First-principles data

formula  space group  case  method  remark  result  experiment
GaSbTe3  R3m  sheet, 2 layers  PBE+D3(BJ)  doubtful  vacuum work function 4.5 eV  -
PAsO₄  Pnma  nanosheet, 1 layer  PBE+D3(BJ)  -  cleaving energy 0.8 J/m²  -
Te₃Se  Im3̄m  -  LAK  -  DOS near EF (about ±0.4 eV) 0.558 states/eV per atom  -
In3GaAs2Sb2  Cm  (010) surface, 8.8 Å film  optB88-vdW  -  computed Eg^dir 0.798 eV  -
(010) Mg₅Cd surface  C2/m  9.5 Å film  PET-OMAD-S (machine-learned potential)  -  surface energy σ 0.8 J/m²  -
GeSi₅  Imm2  -  PBE0@PBE  doubtful: the step to a band edge, which was taken from another method's bands, may not hold here  computed width of the largest electronic gap close to EF 1.769 eV; computed occupied-unoccupied gap 1.769 eV  -
PbBr₂  -  Sb_{Pb} in a sheet, 6.25% Sb  DFT-HSE06  -  computed width of the largest electronic gap close to EF 2.693 eV; computed occupied-unoccupied gap 0.536 eV; total spin moment per cell 1 μB; largest on-site spin moment 0.298 μB  -
(112̄0) trigonal LiNbO₃ surface  -  10.3 Å film  DFT-HSE06  -  valence band maximum below the vacuum level 8.0 eV  -
Cu₆PtGa  P4/mmm  -  DFT-PBE  -  a 3.751 Å; lattice parameter c 7.308 Å  -
ordered SnS₁.₅Se₀.₅  C2/m  nanosheet, 1 layer  PET-MAD-S 1.6+D3(BJ) (machine-learned potential)  -  cleaving energy 0.3 J/m²  -
ordered NaTa₀.₅Nb₀.₅O₃  R3  -  MACE-MPA-0 (machine-learned potential)  -  Hill shear modulus 57.66 GPa; Young's modulus E in the Hill approximation 147.4 GPa; elastic stiffness c11 208.4 GPa; elastic stiffness c12 68.79 GPa; elastic stiffness c13 64.18 GPa; elastic stiffness c33 186.7 GPa  -
VSnS4  C2/m  sheet, 1 layer  DFT (LDA)  -  ΔEf -0.6 eV per atom  -
ZrTiN2  R-3m  B substituting for N (next to 3 Ti and 3 Zr), 1 in 16  DFT-r2SCAN  -  ΔE_sub 2.5 eV  -
(010) Ta₃Ti surface  Cmmm  7.0 Å film  DFT (LDA)  -  vacuum work function 4.4 eV  -
zinc-blende InP  F-43m  Hg substituting for In, 1 in 16  PBEsol+D3(BJ)  doubtful: it includes the strain energy of another functional's geometry  ΔE_sub 1.3 eV  -
(010) WMo₂ surface  Cmmm  6.6 Å film  EAM (force field)  -  surface energy σ 2.5 J/m²  -
MnFe₂Ge  R3̄m  -  DFT-PBE  doubtful  DOS near EF (about ±0.4 eV) 0.780 states/eV per atom; largest on-site spin moment 2.543 μB  -
NaLiNb2O6  R3  neutral Li vacancy, 40-atom cell  DFT-r2SCAN  -  computed width of the largest electronic gap close to EF 3.452 eV; computed occupied-unoccupied gap 0.000 eV  -
RuCu₃Al₈  C222  -  DFT (LDA)  -  DOS near EF (about ±0.4 eV) 0.396 states/eV per atom  -
β-GaS  P63/mmc  sheet, 4 layers  DFT (LDA)  -  effective mass of electrons 0.47 m_0  -
(100) Ti₄CN surface  C2/m  4.5 Å film  DFT (LDA)  -  vacuum work function 4.1 eV  -
(100) Sc₂AlN₃ surface  Cmc2₁  5.3 Å film  DFT-PBEsol  -  mean NN distance 1.966 Å; geometric slab thickness excluding atomic radii 3.392 Å; minimum nearest-neighbour distance 1.917 Å  -
AgCuBr2  R3m  (11-20) surface, 6.3 Å film  PET-MAD-S 1.6 (machine-learned potential)  -  surface energy σ 0.1 J/m²  -
SiC  C2/m  -  PET-OMat-S (machine-learned potential)  -  ΔEf 0.2 eV per atom  SiC (F-43m): formation enthalpy = -73.1 kJ/mol (give or take 0.033, at 298 K)
3R-MoS₂  R3m  nanosheet, 1 layer  DFT-PBEsol  -  hole effective mass (harmonic mean over directions) 0.576 m_0  -
(101̄0) PdCo₂Si₆ surface  P3̄m1  13.1 Å film  optB86b-vdW  -  vacuum work function 5.0 eV  -
(100) RhNiAs surface  P4/nmm  7.1 Å film  DFT-r2SCAN  -  DOS near EF (about ±0.2 eV) 0.573 states/eV per atom  -
MgZnF4  Cmmm  (010) surface, 13.5 Å film  DFT-PBE  -  mean NN distance 1.995 Å; geometric slab thickness excluding atomic radii 12.89 Å; minimum nearest-neighbour distance 1.944 Å  -
(001) Cs₃HF₂ surface  Immm  6.4 Å film  DFT-r2SCAN  -  geometric slab thickness excluding atomic radii 4.282 Å; minimum nearest-neighbour distance 2.936 Å  -
NaCl-type SnP  -  Si_{P}, 1 in 16  DFT-PBEsol  -  DOS near EF (about ±0.4 eV) 0.332 states/eV per atom  -
GeSi2N4  Pm  C substituting for N (site 5 of 8), 1 in 16  DFT-PBE  -  ΔE_sub 2.9 eV  -
NbS₂  P6₃/mmc  nanosheet, 4 layers  DFT (LDA)  -  vacuum work function 6.4 eV  -